{"compound": "elpasolite Cs2LiLaCl6", "space_group": "Fm-3m, no. 225", "method": "r2SCAN+rVV10", "bulk modulus B [GPa]": 25}
{"compound": "rocksalt ZrC", "measured": "density = 6.7 g/cm³ (ceramic, bulk density), cohesive energy = 360 kcal/mol", "method": "DFT-r2SCAN", "volumetric mass density [g/cm³]": 6.55, "cohesive energy per atom [eV per atom]": 7.65, "density of states at the Fermi level [per eV per atom]": 0.128}
{"compound": "CuCd2InSe4", "space_group": "I-42m", "measured": "CuCd2InSe4 (alloy, F-43m): band gap = 1.05 eV", "method": "DD-r2SCANH with spin-orbit coupling", "calculated E_gap [eV]": 0.89}
{"compound": "cubic SrTiO3", "space_group": "Pm-3m", "measured": "volume = 11.85 Å³/atom (diffraction)", "method": "DFT-HSE06", "atomic volume [Å³/atom]": 11.8}